r2SCAN gives SnReS2Se2 (space group P3m1) (+1.5% biaxial strain in the (0001) plane, other dimensions held) a density of states within about 0.2 eV of the Fermi level of 0.345 states/eV per atom.

PBE gives 2H-WTe2 (space group P6_3/mmc) a calculated band gap of 0.78 eV. Experiment gives WTe2 (1T', 6-layer polytype) a band gap of 0.06 eV (quantum spin Hall monolayer on bilayer graphene/6H-SiC, ARPES).

PBE gives alpha-quartz-type GaAsO4 (+2% biaxial strain in the (0001) plane) (remark: doubtful) a hole mass (harmonic mean over directions) of 5.001 m_e.

PBE+D3(BJ) predicts that Mg3ZnO4 (space group R-3m) (+0.5% uniaxial strain along [11-20]) has an energy relative to the unstrained cell of 0.170 meV/atom and a uniaxial stress, positive in tension of 1.388 GPa.

PBEsol predicts that Co6HfZr2Si6 (space group C2/m) (+1.5% uniaxial strain along [100]) has a calculated band gap of 0.00 eV.

optB88-vdW predicts that CaPb2Zr3O9 (space group P4mm) (on the lattice of CaPb2Ti3O9) has a mean electron effective mass of 0.45 m_e.

CHGNet 0.3.0 (machine-learned potential) predicts that vacancy-ordered double perovskite Cs2TeCl6 (space group Fm-3m) (+2% biaxial strain in the (001) plane) has a volume of 36.2 Å³/atom. Measurements on unstrained Cs2TeCl6 (Fm-3m) find a volume of 31.65 Å³/atom (diffraction).

SCAN predicts that CdZnSi2O6 (space group R3) has a calculated smallest direct gap of 3.738 eV.

PET-MAD-S 1.6+D3(BJ) (machine-learned potential) predicts that Br2Cl3F3 (space group Cm) (-2.4% uniaxial strain along [010]) has an energy relative to the unstrained cell of 0.739 meV/atom and a uniaxial stress, positive in tension of -0.484 GPa.

SCAN gives AuCuSn8 (space group C222) (remark: doubtful) a density of states within about 0.2 eV of the Fermi level of 0.422 states/eV per atom.

PBE gives Ni4Ti2V2Ge7 (space group I4/mmm) a formation energy of -0.37 eV/atom.

MACE-MPA-0 (machine-learned potential) gives InAlN2 (space group P3m1) (+0.5% biaxial strain in the (0001) plane) an energy relative to the unstrained cell of 0.588 meV/atom and a mean in-plane stress, positive in tension of 1.412 GPa.

r2SCAN+D4 predicts that alpha-LiH2N (space group I-4) has a volume of 7.7 Å³/atom. Measurements on LiH2N (I-4) find a volume of 8.15 Å³/atom (diffraction).

PBEsol predicts that SnCO4 (space group Cc) has a mean electron effective mass of 0.55 m_e.

PBEsol gives EuAu2Sn (space group Fm-3m) (+1.2% biaxial strain in the (110) plane) a density of 12.59 g/cm³, a mean distance to the nearest neighbour of 3.019 Å, a shortest distance from Eu to its first shell of neighbours of 3.045 Å, a longest distance from Eu to its first shell of neighbours of 3.063 Å and a strain normal to the (110) plane of -1.423 %.

TPSS gives Ni3Ag3GaBi (space group Pmm2) (remark: doubtful: it includes the strain energy of another functional's geometry) a formation energy of 0.15 eV/atom.

PET-MAD-S 1.6 (machine-learned potential) predicts that MgGeCS (space group Pmm2) has a volume of 16.8 Å³/atom.

PBEsol predicts that Si5C3Ge2 (space group I-4m2) (+0.8% biaxial strain in the (001) plane) has a lattice constant a of 3.340 Å, a lattice constant c of 24.92 Å, a density of 3.844 g/cm³, a mean distance to the nearest neighbour of 2.021 Å, a shortest distance from Ge to its first shell of neighbours of 2.317 Å and a longest distance from Ge to its first shell of neighbours of 2.323 Å.

PBEsol gives AlInGa2As4 (space group P-4m2) (-0.75% uniaxial strain along [110]) a lattice constant a of 4.080 Å, a lattice constant c of 23.20 Å, a density of 4.995 g/cm³, a mean distance to the nearest neighbour of 2.486 Å, a shortest distance from As to its first shell of neighbours of 2.469 Å and a longest distance from As to its first shell of neighbours of 2.598 Å.

GLLB-SC gives InGa5N6 (space group R3) (+1.6% biaxial strain in the (11-20) plane) a mean electron effective mass of 0.14 m_e.

HSE03 predicts that LaPbAlHfO6 (space group F-43m) has a calculated band gap of 4.50 eV.

PBE predicts that ScMnB3C (space group Pbam) has a largest spin moment on one atom of 0.000 μB.

MACE-MPA-0 (machine-learned potential) predicts that tetragonal zircon BiVO4 (space group I41/amd) (+1.2% biaxial strain in the (001) plane) has an energy relative to the unstrained cell of 2.069 meV/atom and a mean in-plane stress, positive in tension of 1.793 GPa.

WC gives IrAg (space group P-6m2) a density of states within about 0.2 eV of the Fermi level of 1.256 states/eV per atom.